compound & symmetry & system & method & bulk modulus [GPa] & observed \\
\hline
B2 AlRu & - & - & r²SCAN & 224 & bulk modulus 208 GPa (polycrystal, experimental column of Table 8) \\
L12 NbZn3 & Pm-3m & - & GGA-PBE & 139 & - \\
NbMoCo6 & P-6m2 & - & SevenNet-l3i5 (machine-learned potential) & 244 & - \\
face-centered cubic Ru & - & - & AM05 & 347 & Ru (P63/mmc): bulk modulus 320.8 GPa (300 K) \\
AgBiCl4 & C2/m & - & optB88-vdW & 26 & - \\
PtMnS2 & #12 & - & PET-OMat-S (machine-learned potential) & 76 & - \\
Zr2S3Se & #156 & - & DFT-LDA & 45 & - \\
AlW & #65 & - & r²SCAN & 211 & - \\
Pb2NCl & #166 & - & DFT-LDA & 71 & - \\
Ni2PtCo & #10 & - & EAM (force field) & 201 & - \\
L12 Co3Al & - & - & GGA-PBE & 186 & - \\
PbRbBr3 & #221 & at 2 GPa & PW91 & 28 & - \\